Computed values

La3Y3Zn3AlGa2 [Imm2] was studied in r2SCAN, where its density of states within about 0.4 eV of the Fermi energy equals 0.686 states/eV per atom.
Within PBEsol, Li3ClIBr [Cc] is found to have a static dielectric constant κ of 5.0.
Within AM05, Mo4Ru3Al [P4/mmm] is found to have a density of states within about 0.2 eV of the Fermi energy of 0.867 states/eV per atom.
molybdenum dinitride [P6_3/mmc] (+1.6% uniaxial strain parallel to [1-100]) was studied in r2SCAN, where its ΔE vs. the undeformed cell equals 3.203 meV per atom and its applied uniaxial stress (σ > 0 for tension) equals 7.064 GPa.
Within LDA, rock-salt sodium bromide is found to have a calculated E_gap of 4.06 eV. In the lab, NaBr (Fm-3m) shows a band gap of 7.5 eV (rock-salt, approximate).
Within GW (G0W0 from HSE06), Zn2SnSe3S [Cm] is found to have a calculated E_gap of 2.69 eV.
Within M05-2X, CdZnSSe [P6_3mc] is found to have a calculated minimum direct energy gap of 4.539 eV. Experiment gives Cd0.5Zn0.5S0.5Se0.5 (wurtzite, P63mc) a band gap of 2.45 eV (film, 300 K, optical transmission).
Within PBEsol+DMFT, Fe2AlB2 [Cmmm] is found to have a maximum long-time d-shell magnetic moment in the paramagnetic phase of 0.725 Bohr magnetons, a maximum equal-time d-shell moment of 1.793 Bohr magnetons and a quasiparticle mass enhancement of 2.230.
Al2Se3 [R-3m] was studied in r2SCAN+D3(BJ), where its calculated E_gap equals 0.72 eV. When Al2Se3 (wurtzite, P63mc) is measured, the band gap is 3.1 eV (298 K).
CaMgLaAg [P4mm] was studied in r2SCAN, where its volume equals 28.8 A^3/atom.
Ca4BiTe2Br [I4/mmm] (pressure: 0.5 GPa) was studied in HSE06 (remark: without LO-TO splitting), where its ω_max(Γ) equals 184 cm-1.
Within MACE-MPA-0 (machine-learned potential), Ta8Si3C [P422] is found to have a lowest ω_opt(Γ) (< 0 if imaginary) of -152.0 cm-1.